Simulation summary

1. PuAuBr$_6$ (C2/m, monoclinic): r²SCAN+rVV10 volume 31.4 Å³/atom
2. PtRhCo (I4mm, tetragonal): r²SCAN volume 13.6 Å³/atom
3. RuTl$_2$RbF$_8$ (P2/m, monoclinic): r²SCAN volume 20.2 Å³/atom
4. InYLa$_2$O$_6$ (P2$_1$/c, monoclinic): r²SCAN volume 14.7 Å³/atom
5. Mg2NiRh5B2 (P4/mbm): r²SCAN volume 12.4 Å³/atom
6. TiIn$_3$Hg$_2$Cl$_6$ (C2/m, monoclinic): r²SCAN+U+rVV10 volume 28.9 Å³/atom
7. Cd$_{16}$Au$_7$Na$_6$ (Fm-3m, cubic): r²SCAN volume 21.9 Å³/atom; vs observed: volume 21.63 Å³/atom (293 K, diffraction)
8. ZrAg$_3$Cl$_2$F$_6$ (C2/m, monoclinic): r²SCAN volume 17.5 Å³/atom
9. Ga$_7$CuCa$_2$ (P-4m2, tetragonal): r²SCAN volume 18.9 Å³/atom
10. Ru$_4$Ta$_3$Sc (Pmmm, orthorhombic): r²SCAN volume 15.8 Å³/atom
11. Ta5S8 (P312): r²SCAN+rVV10 volume 18.2 Å³/atom
12. Mo$_2$W$_5$Nb$_5$ (C2/m, monoclinic): r²SCAN volume 16.6 Å³/atom
13. La$_2$CaN (R3m, rhombohedral): r²SCAN+rVV10 volume 29.9 Å³/atom
14. PuCe$_3$K$_3$Se$_8$ (R-3m, rhombohedral): r²SCAN+rVV10 volume 32.3 Å³/atom
15. Au$_8$Pd (I4/mmm, tetragonal): r²SCAN volume 17.2 Å³/atom
16. Mg4InGa5 (P4/mmm): r²SCAN volume 19.2 Å³/atom
17. InAuCu$_6$ (P-6m2, hexagonal): r²SCAN volume 13.4 Å³/atom
18. Fe$_2$K$_9$O$_7$ (P2$_1$3, cubic): r²SCAN+U volume 18.2 Å³/atom
19. AlScSi (Cmcm, orthorhombic): r²SCAN volume 17.2 Å³/atom
20. Ni4Ge3Si (P21/m): r²SCAN volume 12.9 Å³/atom
21. TaPmCa$_2$O$_6$ (Pc, monoclinic): r²SCAN volume 13.3 Å³/atom
22. Mo$_6$W$_5$Ta (Immm, orthorhombic): r²SCAN volume 15.9 Å³/atom
23. Pd$_3$Te$_2$Se$_6$ (R-3, rhombohedral): r²SCAN volume 23.4 Å³/atom
24. C$_{34}$H$_{31}$NO$_2$ (P1, triclinic): r²SCAN+rVV10 volume 8.8 Å³/atom
25. Sn$_4$Cu$_4$Tm$_3$ (Immm, orthorhombic): r²SCAN volume 19.9 Å³/atom; vs observed: Sn4Cu4Tm3 (C2/m): volume 19.97 Å³/atom (diffraction)
26. FrRbAt2O6 (Pm): r²SCAN volume 19.1 Å³/atom
27. Sc2CS (P63/mmc): r²SCAN volume 15.3 Å³/atom
28. Al$_4$AuLa (Cmcm, orthorhombic): r²SCAN volume 19.9 Å³/atom
29. Pd$_2$ScGe (Cmcm, orthorhombic): r²SCAN volume 16.6 Å³/atom
30. Ag$_2$CaGe$_2$ (P4/nmm, tetragonal): r²SCAN volume 20.7 Å³/atom; vs observed: Ag2CaGe2 (I4/mmm): volume 20.49 Å³/atom (diffraction)
31. AgTlSe (Pnma, orthorhombic): r²SCAN volume 24.8 Å³/atom; vs observed: volume 25.11 Å³/atom (diffraction)
32. ZnRh$_3$Sr$_4$ (Pmm2, orthorhombic): r²SCAN volume 27.9 Å³/atom